First-principles data

PBEsol run on orthorhombic tridymite (SiO₂) in No. 20, (100) in-plane biaxial strain of +2% (remark: without LO-TO splitting) finished: maximum zone-center phonon frequency (no LO-TO splitting) = 1219 cm⁻¹; vs experimental value: unstrained SiO2 (rutile (stishovite), P42/mnm): highest zone-centre phonon 967 cm⁻¹ (Raman scattering)
r²SCAN run on Hf₂AgCu in No. 99 finished: basal-plane ρe-ph at 300 K = 16.49 micro-ohm cm, c-axis ρe-ph at 300 K = 24.25 micro-ohm cm, electron-phonon coupling parameter = 0.302, 300 K electron mean free path = 7.482 nm